Computed values

We ran PET-MAD-S 1.6 (machine-learned potential) on InGa$_{2}$Sb$_{3}$ in Cmc2$_{1}$ and found that its volume is 30.9 Å^3/atom.
Experimentally, unstrained CdO (Fm-3m) has a volume of 12.94 Å³/atom (diffraction). We ran vdW-DF3-opt2 on wurtzite CdO (+1.5% (10-10) biaxial strain) and found that its volume is 16.7 Å^3/atom.
When SrLaAg$_{2}$Ga$_{2}$ in P-3m1 is calculated with DFT-r2SCAN, the ρ is 6.371 g/cm3, the mean NN distance is 2.905 Å, the lattice constant a is 4.653 Å, the length of lattice vector c is 8.088 Å and the average nearest-neighbor distance at the 3-coordinate Ga site is 2.688 Å.
We ran DFT-HSE06 on Sr4La2AlInO2 in I4/mmm (on the lattice of Ca4La2AlInO2) and found that its mean density of states in a window of roughly ±0.2 eV centred on E$_{F}$ is 0.157 states/eV per atom.
We ran r²SCAN+rVV10 on InClBr2 in Cm (remark: doubtful: it includes the strain energy of another functional's geometry) and found that its formation energy per atom is -1.30 eV per atom.
We ran DFT-r2SCAN on BeZn2STe2 in P63mc (+1.5% biaxial strain in the (11-20) plane) and found that its volume is 24.0 Å^3/atom.
When Sc$_{3}$CuO$_{6}$ in P-1 (+1.5% (010) biaxial strain) is calculated with DFT-PBEsol (remark: doubtful), the total (electronic + ionic) dielectric constant is 20.8.
When HgMg3S4 in R3m is calculated with r²SCANh, the calculated E$_{g}$ is 2.24 eV.
When TaNb$_{4}$Mo in Cmmm is calculated with rVV10, the calculated E$_{g}$ is 0.00 eV.
When MgSiP2 (I-42d) is measured, the volume is 20.65 Å³/atom (diffraction). We ran r²SCAN+D3(BJ)-ATM on chalcopyrite MgSiP$_{2}$ in I-42d and found that its volume is 20.6 Å^3/atom.
When PdNiGe in P4/nmm is calculated with PET-OMat-S (machine-learned potential), the formation energy per atom is -0.46 eV per atom.
We ran DFT-r2SCAN on TlPS$_{2}$Se$_{2}$ in C2 and found that its ρ is 4.563 g/cm3, its mean NN distance is 2.199 Å, its lattice constant a is 8.376 Å, its length of lattice vector b is 9.386 Å, its length of lattice vector c is 5.848 Å and its β (conventional cell) is 133.6 degrees.
When chalcopyrite CdSiAs$_{2}$ in I-42d is calculated with DFT-PBEsol, the lowest optical-branch frequency at the BZ center (negative for an imaginary mode) is 44.89 1/cm, the orientation-averaged phonon thermal conductivity at 300 K is 6.855 W/(m·K), the 300 K lattice thermal conductivity (LTC) transverse to the c axis is 7.145 W/(m·K), the lattice thermal conductivity κ$_{L}$ along c at 300 K is 6.276 W/(m·K) and the isotopically pure lattice thermal conductivity κ$_{pure}$ at 300 K, averaged over x, y and z is 6.958 W/(m·K).
We ran PET-OMAD-S (machine-learned potential) on YIn$_{2}$ScN$_{4}$ in Pm and found that its bulk elastic modulus is 126 GPa.
We ran vdW-DF3-opt2 on CdZn4SeTe4 in Imm2 and found that its volume is 28.6 Å^3/atom.
We ran DFT-HSE06 on CaAlSiN$_{3}$ in P2$_{1}$ and found that its lowest optical-branch frequency at the BZ center (negative for an imaginary mode) is 184.8 1/cm.